DFT results

According to PBEsol, CoNi₂AgAl₄ [P4/mmm, no. 123] has a lowest optical phonon at the zone centre (negative if imaginary) of 117.0 cm⁻¹, a resistivity from phonons at 300 K (in the basal plane) of 11.11 μΩ cm, a resistivity from phonons at 300 K (along c) of 12.38 μΩ cm, an electron-phonon coupling constant λ of 0.385 and an electrons' mean free path at 300 K of 10.89 nm.
At the HSE06 level, KAgZnSeS [P-1] (on the lattice of KAgCdSeS) (remark: doubtful: it relaxed to a cell whose proportions differ from the given one's by over 8%) shows a theoretical band gap of 2.67 eV.
According to PBEsol, PtZn₂Si [P6₃/mmc, no. 194] has a density of states within about 0.2 eV of the Fermi level of 0.213 states/eV per atom, a shear modulus (Hill average) of 36.78 GPa, a Young's modulus (Hill average) of 101.9 GPa, an elastic constant C11 of 226.3 GPa, an elastic constant C12 of 182.9 GPa and an elastic constant C13 of 63.96 GPa.
At the HSE06 level, niobium(IV) oxide (NbO₂) [Pa-3, no. 205] shows a volume of 10.6 Å³/atom. In experiments on NbO2 (I41/a), the volume is 11.72 Å³/atom (diffraction).
According to PBEsol, GeSnO4 [Cmmm] has a volume of 10.8 Å³/atom.
At the r2SCAN level, Mg₂V₃O₈ [P6₃mc, no. 186] (remark: doubtful: the cells may differ in a second way, such as a distortion that only some of them made, so their differences needn't come from the stated change) shows a density of 4.069 g/cm³, a mean distance to the nearest neighbour of 1.915 Å, a lattice constant a of 5.727 Å, a lattice constant c of 9.467 Å and a mean distance from the V site to its 6 nearest neighbours of 1.938 Å.
According to r2SCAN, cubic strontium ferrate(IV) has a lowest optical phonon at the zone centre (negative if imaginary) of 169.2 cm⁻¹.
At the HSE03 level, Ta₃Mo [Immm, no. 71] (remark: without LO-TO splitting) shows a highest zone-center phonon of 217 cm-1.
According to Stillinger-Weber (force field), Hg₄SeTe₃ [Amm2, no. 38] has a bulk modulus of 44 GPa.
At the HSE06+BSE level, Cs₃YNb₂O₈ [P-3m1, no. 164] shows a binding energy of the lowest direct exciton of 1.665 eV, an energy of the lowest bright exciton of 4.511 eV and a refractive index at 589 nm with excitons of 1.899.
According to PET-OMAD-S (machine-learned potential), Rb₂LuGaBr₆ [R-3, no. 148] has a lowest optical phonon at the zone centre (negative if imaginary) of 24.28 cm⁻¹.
At the r2SCAN level, SrCa₅P₃At₃ [Cm, no. 8] shows a formation energy of -1.65 eV/atom.
At the r2SCAN level, TaTiW₈ [P-1, no. 2] shows a mean distance from Ta to its 8 nearest neighbours of 2.758 Å.
According to AM05, InGaAs₂ [P3m1, no. 156] has a formation energy of -0.23 eV/atom.
At the PET-MAD-S 1.6+D3(BJ) (machine-learned potential) level, PSF3 [Pmn21] (at 1.5 GPa) (remark: without LO-TO splitting) shows a highest zone-center phonon of 949 cm-1.
According to LDA, cadmium(II) selenide (CdSe) [R3m, no. 160] has a theoretical band gap of 0.29 eV. When CdSe (P63mc) is measured, the band gap is 1.7 eV (300 K).